r²SCAN+rVV10 predicts that ordered PtSSe0.5Te0.5 in P3m1 has a calculated band gap of 0.00 eV. r²SCAN0 predicts that HgMnS2 in Cm has a calculated band gap of 2.69 eV. HSE06@PBE predicts that B1 strontium telluride has a calculated band gap of 2.40 eV. Measurements on it find a smallest direct gap of 3.6 eV (optical spectroscopy). optB88-vdW gives 2H-MoTe2 in P63/mmc (+1.5% biaxial strain in the (0001) plane) a calculated band gap of 0.58 eV. Experimentally, unstrained MoTe2 (2H, P63/mmc) has a band gap of 0.88 eV (300 K, infrared measurement at ambient conditions).